First-principles data

r2SCAN+rVV10 predicts that sulvanite-type copper vanadium selenide has an enthalpy of formation of -0.55 eV/atom.
r2SCAN+rVV10 (on a learned potential's structures, which DFT didn't relax again where its forces were small, with any size correction from that potential's own relaxations) gives B2 rubidium hydride (ion: H, by: vacancy, directions: 3) a 3D H vacancy migration barrier of 0.26 eV.
In experiments on Ba2ScSbO6 (tetragonal), the density is 6.54 g/cm³. DFT-r2SCAN gives double perovskite Ba2ScSbO6 a theoretical density of 6.42 g/cc, an energy relative to competing phases of -126 meV per atom and an E_coh of 5.72 eV/atom.
r2SCAN+rVV10 gives I-copper tungsten sulfide a theoretical density of 4.96 g/cc, an energy relative to competing phases of 35 meV per atom and an E_coh of 4.66 eV/atom.
In the lab, LiYO2 (phase not stated) shows a density of 4.12 g/cm³. rev-vdW-DF2 predicts that tetragonal LiYO2 has a theoretical density of 4.16 g/cc and an energy relative to competing phases of 30 meV per atom.
DFT-PBEsol gives CaRuZnH6 (F-43m, No. 216) an enthalpy of formation of -0.32 eV/atom.
r2SCAN+rVV10 gives BaInGaTe4 (P4/nbm) a theoretical density of 5.56 g/cc and an E_coh of 3.49 eV/atom.
VASP (PBEsol) predicts that Ta-doped WSe2 (10^20.6 cm⁻³) grown at 600 °C with an anion share of 0.3 (remark: in holes, at the solubility limit) has a log10 of the doping limit in cm⁻³ of 20.88.
DFT-r2SCAN gives Rb2GeTeO6 (P-31c) a volume of 15.4 Å^3/atom.
DFT-r2SCAN predicts that BeWN2 (P63/mmc, No. 194) has an enthalpy of formation of -0.73 eV/atom.
When NpOS (P4/nmm) is measured, the volume is 16.08 Å³/atom (100 K, diffraction). DFT-r2SCAN gives NpOS (P4/nmm, No. 129) a volume of 16.4 Å^3/atom.
DFT-HSE06 predicts that SrAg2S2 (I41/amd, No. 141) has a calculated Eg (direct) of 2.96 eV.
Our DFT code (r2SCAN) gives Si, doped with 10^20.31 cm⁻³ B, grown at 750 °C with 10^0 bar of hydrogen, annealed at 500 °C (remark: an upper limit) a log10 of the compensating charge density in e/cm³ of 12.
VASP (PBEsol with hybrid band edges) gives Zn-doped GaP (10^17.2 cm⁻³) grown at 800 °C with an anion share of 0.35 a log10 of the hole concentration in cm⁻³ of 17.16, a log10 of the compensating charge density in e/cm³ of 12.5, a log₁₀ of the solute saturation concentration in cm⁻³ of 19.21 and a dopant chemical potential relative to saturation of -0.748 eV.
DFT-HSE06 predicts that TlInBr4Cl2 (C2, No. 5) has a calculated Eg (direct) of 2.84 eV.
VASP (PBEsol) gives WS2, doped with 10^20.7 cm⁻³ Ta, grown at 600 °C with anion share 0.85 and 10^−3.5 bar of hydrogen, annealed at 425 °C (remark: hydrogen from H2 or its compound with the anion, whichever gives it the lower chemical potential) a log10 of the hole concentration in cm⁻³ of 20.70 and a dopant chemical potential relative to saturation of 0.0745 eV.
DFT-PBE gives a Lu3In5(111) slab (Cmcm, No. 63) a specific surface energy of 0.77 J m-2.
DFT-r2SCAN gives Rb4CdO3 (R3c, No. 161) an enthalpy of formation of -1.13 eV/atom.
VASP (PBEsol with hybrid band edges) predicts that Be-doped GaAs (10^18.4 cm⁻³) grown at 500 °C with an anion share of 0.5 has a log10 of the hole concentration in cm⁻³ of 18.40, an acceptor transition level relative to the VBM of 0.0202 eV, a log10 of the compensating charge density in e/cm³ of 12.86 and a dopant chemical potential relative to saturation of -0.269 eV.
Our DFT code (LDA) predicts that La on H on 3-plane ZnS on GaP(110) has an electron barrier height of 0.872 eV, a decimal logarithm of the density of states at the middle of the band gap of 13.00 per eV and cm² and a work of separation of 1.54 J m-2.
DFT-r2SCAN gives a Pd5GaP(112) slab (P4/mmm, No. 123) a work function Φ of 4.81 eV.
DFT-r2SCAN gives LaCoGe (P4/nmm, No. 129) a largest atomic magnetic moment of 1.36 Bohr magnetons and a Fermi-level spin polarization magnitude of 0.0 %.
DFT-r2SCAN predicts that Sb3O4Cl (P2/c, No. 13) has a volume of 18.3 Å^3/atom.
r2SCAN+rVV10 gives the (210) surface of pre-perovskite PbTiO3 (I4/m) a specific surface energy of 0.66 J m-2.
DFT-HSE06 gives HgVO3 (P-1, No. 2) a calculated Eg (direct) of 3.04 eV.
Our DFT code (PBE-D4) gives protonated Cd-containing GaPO4 with the ATO topology an E_bind(NH3) of 124 kJ mol⁻¹, an E_bind(H2O) of 68.2 kJ mol⁻¹, a theoretical density of 3.04 g/cc and a largest free sphere diameter of 3.6 angstrom.
r2SCAN+rVV10 gives YInF6 (P21/m, No. 11) a net magnetization of 0.00 Bohr magnetons per atom.
DFT-r2SCAN predicts that ThScGe4 (Amm2) has a net magnetization of 0.00 Bohr magnetons per atom.
DFT-r2SCAN predicts that cubic antiperovskite MgNi3C has a theoretical density of 6.51 g/cc, an energy relative to competing phases of 53 meV per atom, an E_coh of 4.77 eV/atom and a D(EF) of 0.96 per eV per atom.
In the lab, AlAsO4 (P3121) shows a formation enthalpy of -1431.1 kJ/mol (298.15 K). DFT-r2SCAN gives aluminum arsenate (AlAsO4) (Pnma, No. 62) an enthalpy of formation of -2.15 eV/atom.
RPBE predicts that a Li2Ba2LaP2(0001) slab (R-3m, No. 166) has a RPBE-calculated hydrogen adsorption energy ΔE_H* of -0.83 eV, a RPBE-calculated nitrogen adsorption energy ΔE_N* of -1.16 eV and a DFT-RPBE ΔΔE_ads(H − N) of 0.33 eV.
As measured, Cr2B (I4/mcm) has a volume of 9.67 Å³/atom (diffraction). DFT-PBE gives Cr2B (I4/mcm) a volume of 9.4 Å^3/atom.